Experimentally, AgAlS2 (I-42d) has a volume of 20.80 Å³/atom (diffraction). With r2SCAN meta-GGA, we obtain for chalcopyrite silver aluminium sulfide an average volume per atom of 21.2 Å^3/atom.
Calculations on MoRu2 (space group P6_3/mmc, #194) with DFT-LDA yield an average volume per atom of 13.7 Å^3/atom.
With HISS+SOC, we obtain for Tl2SnCd2Te4 (space group C2/m, #12) an average volume per atom of 33.7 Å^3/atom.
Calculations on TiNbRu2 (space group P4/mmm, #123) with DFT (PBEsol) yield an average volume per atom of 14.8 Å^3/atom.